Benchmark for Tb(SO4)F·H2O (P21/c)

Volume: calculated: DFT (r2SCAN) 10.52 Å³/atom | experiment: 10.67 Å³/atom (293 K, diffraction)